Calculated properties

ordered InP₀.₅As₀.₅ [P4̄m2, no. 115] by GW (G0W0@PBE) => theoretical energy gap 0.59 eV
LiV2ZnO6 [R3] by PBE+U => volume 10.3 Å³ per atom
Ge₃Hf₃N₈ [P6̄, no. 174], (0001)-plane biaxial strain: -2% by DFT (PBE) => electron band mass 0.32 m_e
AlB₅N₆ [P6̄2m, no. 189] by r²SCAN+D3(BJ) => volume 9.5 Å³ per atom
lead tin niobium oxide Pb₂SnNbO₆ [P4/mmm, no. 123] by MACE-MPA-0 (machine-learned potential) (remark: without LO-TO splitting) => highest-frequency Γ mode without LO–TO splitting 586 cm^-1
antimony telluride, nanosheet, +3% in-plane biaxial strain by CHGNet 0.3.0 (machine-learned potential) (remark: without LO-TO splitting) => highest-frequency Γ mode without LO–TO splitting 99 cm^-1
sodium hydride [Fm3̄m, no. 225], (001)-plane biaxial strain: +2% by PET-OMat-S (machine-learned potential) => volume 14.5 Å³ per atom; vs expt.: unstrained NaH (Fm-3m): volume 14.53 Å³/atom (diffraction)
NaBi [P4/mmm], at 1 GPa by DFT (PBEsol) => volume 27.0 Å³ per atom
palladium cobalt nickel silicide PdCo₂NiSi₈ [C2/m, no. 12] by MACE-MPA-0 (machine-learned potential) => enthalpy of formation -0.38 eV/atom
zinc tin nitride [R3m, no. 160] by MACE-MPA-0 (machine-learned potential) => volume 14.1 Å³ per atom
ordered MgSn₀.₅Ge₀.₅N₂ [Pc, no. 7] by DFT (PBE) => minimum first-shell distance around Sn 2.058 Å, maximum first-shell bond length around tin 2.100 Å
ZrPb₃S₄Se₄ [P3m1, no. 156], keeping the ZrSn₃S₄Se₄ lattice by PBE+D3(BJ) => theoretical energy gap 0.00 eV
ordered Ga₀.₇₅Al₀.₂₅N [Amm2, no. 38] by DFT (PBE) => electron band mass 0.21 m_e
Cd-Al compound CdAl₂ [P3̄m1, no. 164] by r2SCAN meta-GGA => volume 18.1 Å³ per atom
MoReS₂Se₂ [P6̄m2, no. 187], (0001)-plane biaxial strain: +0.5% by PBE+D3(BJ) => DOS near E_F (about ±0.2 eV) 0.416 states/eV per atom, E_strain 0.434 meV per atom, average in-plane normal stress (+ tensile, − compressive) 0.863 GPa
Li-Ni-Cu-Sn compound LiNi₃Cu₃Sn [Amm2, no. 38], (100)-plane biaxial strain: -2.4% by DFT-LDA => DOS near E_F (about ±0.2 eV) 0.457 states/eV per atom, E_strain 13.64 meV per atom, average in-plane normal stress (+ tensile, − compressive) -8.344 GPa
FeB-type titanium monosilicide [Pnma, no. 62] by DFT (PBEsol) => enthalpy of formation -0.85 eV/atom; vs expt.: formation enthalpy -159 kJ/mol
B2 CuZr, (111)-plane biaxial strain: -1% by DFT (PBEsol) => unit-cell parameter a 3.217 Å, density ρ 7.723 g/cm³, average nearest-neighbor distance ⟨d_NN⟩ 2.773 Å, minimum first-shell distance around Cu 2.773 Å, maximum first-shell bond length around copper 2.824 Å, perpendicular strain ε_⊥ along the (111) normal 1.061 %; vs expt.: unstrained CuZr (amorphous, metallic glass): density 7.33 g/cm³; unstrained CuZr (Pm-3m): a = 3.262 Å (experimental value quoted from Pearson's handbook)
TaHfSe4 [P2/m] by optB88-vdW => DOS near E_F (about ±0.2 eV) 0.359 states/eV per atom
Pb2Si4C3Ge3 [P3m1] by rSCAN => DOS near E_F (about ±0.4 eV) 0.185 states/eV per atom
cadmium tetraphosphide [P2₁/c, no. 14] by DFT (PBEsol) => unit-cell parameter a 5.232 Å, lattice parameter b 5.121 Å, c-axis length 7.602 Å, density ρ 3.902 g/cm³, average nearest-neighbor distance ⟨d_NN⟩ 2.270 Å, lattice angle β of the conventional cell 99.10 deg; vs expt.: a = 5.27, b = 5.19, c = 7.66 Å (X-ray diffraction, on the paper's own axes), density 3.9 g/cm³ (monoclinic)
rubidium manganese tin oxide Rb₂Mn₃SnO₉ [P6₃/m, no. 176] by PBE+U => volume 16.9 Å³ per atom
ordered Sc₀.₄In₀.₂Al₀.₂Ga₀.₂N [Cm, no. 8], (001)-plane biaxial strain: -1.5% by DFT (PBE) => theoretical minimum direct energy gap 2.046 eV
ordered In₀.₂₅Al₀.₇₅As [P4̄m2, no. 115] by GW (G0W0@PBE) => theoretical minimum direct energy gap 1.758 eV